First-principles data

At the r2SCAN+rVV10 level, Al3NP2 (space group P3m1) shows a Hill-averaged shear modulus GH of 55.22 GPa, an E_Hill of 141.8 GPa, an elastic stiffness coefficient c11 of 179.5 GPa, an elastic stiffness coefficient c12 of 69.63 GPa and an elastic stiffness coefficient c13 of 60.16 GPa.
According to PBE, Cd3Pd3Sb2 (space group Pm) has a density of states at the Fermi level of 0.442 states/eV per atom.
At the rigid-ion Morse (force field) level, ZnMgO2 (space group R-3m) ((0001) plane strained biaxially by +1%) shows a volume per atom of 9 Å³/atom.
According to PBE+D3(BJ), RuSe2 (space group P63/mmc) has a volume per atom of 20 Å³/atom. In experiments on RuSe2 (Pa-3), the volume is 17.42 Å³/atom (diffraction).
According to LDA, cubic SnCsBr3 (space group Pm-3m) has a volume per atom of 36 Å³/atom.
At the r2SCAN+rVV10 level, polar orthorhombic ZrO2 (ε_biax = -3% in the (001) plane, all other strains zero) (remark: doubtful) shows a harmonic mean of the directional hole effective masses of 1.458 m_0.
According to PBEsol, IrCo (space group R-3m) (remark: not the ground state) has a volume per atom of 12 Å³/atom.
According to PBE, NbFeCaPbO6 (space group F-43m) has a formation enthalpy of -2.0 eV per atom.
At the PBEsol level, Zr4SiGe3 (space group Pmm2) shows a mean density of states in a window of roughly ±0.2 eV centred on EF of 0.360 states/eV per atom.
According to PBEsol, NiCo2Si6 (space group P-3m1) ((0001) plane strained biaxially by -1.5%) has a mean density of states in a window of roughly ±0.2 eV centred on EF of 0.213 states/eV per atom, a strain-induced change in total energy of 7.313 meV atom⁻¹ and an average in-plane stress (σxx + σyy)/2 (tensile > 0) of -6.417 GPa.
At the r2SCAN level, AgTa (space group P4/nmm) (remark: without LO-TO splitting) shows a highest optical phonon frequency at Γ of 161 cm⁻¹.
According to HSE06@PBE, GaBP2 (space group P-4m2) has a calculated minimum direct band gap of 1.411 eV.